compound & symmetry & system & observed & functional & remark & result \\
\hline
Pd2GeSi (100) & Pmn2_1, orthorhombic & d_slab = 6.9 Å & - & PBE & - & ⟨dNN⟩ 2.436 angstrom; separation of the film's two opposite outermost atomic planes 5.198 angstrom; separation of the closest pair of atoms 2.368 angstrom \\
ZrSi2 (zirconium disilicide) & P2_1/m, monoclinic & - & ZrSi2 (Cmcm): volume 16.79 Å³/atom (diffraction) & MACE-MPA-0 (machine-learned potential) & - & volume 17 Å^3/atom \\
Zn4MgO5 & R3m, rhombohedral & Al_Zn (site 4 of 4), on 1 of 12 sublattice sites & - & rSCAN & - & theoretical energy gap between occupied and unoccupied states 0.000 eV \\
fcc ytterbium (001) & - & d_slab = 16.1 Å & - & r²SCAN & - & ⟨dNN⟩ 3.799 angstrom; separation of the film's two opposite outermost atomic planes 13.54 angstrom; separation of the closest pair of atoms 3.799 angstrom \\
WMoCSi & P3m1 & neutral W vacancy, 36-atom cell, from the pure elements & - & PET-OMat-S (machine-learned potential) & - & E_f 2.3 eV \\
SnSi (100) & Pmma, orthorhombic & d_slab = 8.6 Å, hydrogen termination & - & PW91 & doubtful: it includes the strain energy of another functional's geometry & excess energy per unit surface area vs. the bulk and free H2 molecules 0.217 J/m² \\
Cd2MgO3 (11-20) & P3m1, trigonal & d_slab = 5.2 Å & - & PBE & - & theoretical electronic band gap 1.2 eV \\
InSc2YN4 & R3m, rhombohedral & V_Sc^{0} (site 1 of 2), 32-atom simulation cell & - & PBEsol & doubtful & total spin magnetic moment of the cell 0.239 μ_B; maximum spin magnetic moment on a single atom 0.036 μ_B \\
Eu4SeS3 & Pm-3m, cubic & - & - & PBEsol & doubtful & near-Fermi-level density of states (DOS, window half-width ≈ 0.4 eV) 0.928 states/eV per atom; DOS spin polarization near EF 80.88 % \\
jadeite (AlNaSi2O6) & C2/c, monoclinic & - & formation enthalpy -3032.8 kJ/mol (jadeite, 298 K) & PBE & doubtful: it includes the strain energy of another functional's geometry & formation enthalpy -2.7 eV/atom \\
Ti & Fm-3m & Mn substituting for Ti, 1 in 27 & - & PBEsol & - & unit-cell edge length a 4.042 angstrom; average bond length at the dopant site (12 nearest neighbors) 2.844 angstrom; atomic volume change ΔΩ/Ω0 -1.121 % \\
HfZrO4 (HZO) & I4_1/a, tetragonal & (110) surface plane, d_slab = 5.4 Å & - & HSE03 & - & ionization energy 6.0 eV \\
AlGa2As3 (010) & Imm2, orthorhombic & d_slab = 6.1 Å & - & LDA & - & ionization energy 5.5 eV \\
Al6CuNi2Pt & P3m1, trigonal & - & - & r2SCAN+rVV10 & doubtful: it includes the strain energy of another functional's geometry & formation enthalpy -0.6 eV/atom \\
Pb2SSe (11-20) & R-3m, rhombohedral & d_slab = 8.5 Å & - & HSE06@PBE & - & E_vac − E_CBM 3.3 eV \\
chalcopyrite lithium gallium selenide (110) & - & d_slab = 10.4 Å & - & HSE06@PBE & - & ionization energy 6.6 eV \\
Au3K2 & - & (100) film, thickness ≈ 7 Å & - & PBEsol+D3(BJ) & doubtful & near-Fermi-level density of states (DOS, window half-width ≈ 0.2 eV) 0.351 states/eV per atom \\
BaSrTi2O6 (BST50) & Cm, monoclinic & V_O^{0} (site 2 of 4), supercell size: 30 atoms, reference: pure elements & - & PBEsol & - & E_f 5.3 eV \\
InGaAlAs3 & P3m1 & (11-20) surface, 6.2 Å film & - & PBEsol & - & E_vac − E_CBM 4.8 eV \\
Al2GaP3 (11-20) & P3m1, trigonal & d_slab = 5.8 Å & - & PBE & doubtful: it includes the strain energy of another functional's geometry & surface energy σ 0.9 J/m² \\
Mo (molybdenum) & - & (001) surface plane, d_slab = 6.3 Å & - & WC & - & near-Fermi-level density of states (DOS, window half-width ≈ 0.2 eV) 1.409 states/eV per atom \\
Cd3ZnAs8 & C222, orthorhombic & - & - & PET-OMat-S (machine-learned potential) & - & compression modulus 36 GPa \\
TaW2 & Fmmm & neutral Ta vacancy, under -1.2% of biaxial strain in the (001) plane ({110} on the underlying cubic axes), 36-atom cell & - & r²SCAN & - & near-Fermi-level density of states (DOS, window half-width ≈ 0.4 eV) 0.514 states/eV per atom \\
CsCl-type FeAl (110) & - & d_slab = 6.0 Å & - & LDA & - & total magnetic moment per atom 0.7 Bohr magnetons per atom \\
InGa2As3 & Cm & Si substituting for Ga (site 2 of 2), under +0.8% of biaxial strain in the (10-10) plane ({211} on the underlying cubic axes), 1 in 8 & - & PBEsol & - & unit-cell edge length a 7.095 angstrom; b-axis lattice constant 4.137 angstrom; c-axis lattice parameter 10.17 angstrom; average bond length at the dopant site (4 nearest neighbors) 2.443 angstrom; atomic volume change ΔΩ/Ω0 0.445 % \\
FeCuBaYO5 & P4mm, tetragonal & N_O (5-fold site), doped with 10% nitrogen & - & PBEsol & doubtful & near-Fermi-level density of states (DOS, window half-width ≈ 0.4 eV) 0.294 states/eV per atom; DOS spin polarization near EF -4.46 % \\
Bi2Y2Se3Te3 & Cm, monoclinic & - & - & r2SCAN+rVV10 & - & electron effective mass m* 0.26 m_0 \\
InGaO3 & - & (100) film, about 13 Å thick (on the ordered crystal's own axes), with Sc for the outermost In & - & PBEsol & - & ⟨dNN⟩ 1.895 angstrom; thickness d from the bottommost to the topmost atom 10.38 angstrom; nearest-neighbour separation between a substitutional atom and the host film 2.010 angstrom \\
BiSbSTe2 & R3m, rhombohedral & sheet, 3 layers thick & - & PBE+D3(BJ) & doubtful & E_vac − E_CBM 4.0 eV \\
Sb2OTe2 & C2/m, monoclinic & sheet, 2 layers thick & - & r2SCAN+rVV10 & - & E_vac − E_CBM 4.2 eV \\
AlGa2InAs4 & P-4m2, tetragonal & V_As^{0} (next to 2 Ga and 2 In), supercell size: 64 atoms, reference: pure elements & - & PET-OMat-S (machine-learned potential) & - & E_f 2.1 eV \\
ZnSnN2 (zinc tin nitride) & P-6m2, hexagonal & (11-20) surface plane, d_slab = 3.6 Å & ZnSnN2 (Pna21): work function 4.04 eV (film, (001) face, UPS) & PBE+D3 & - & work function φ 4.4 eV \\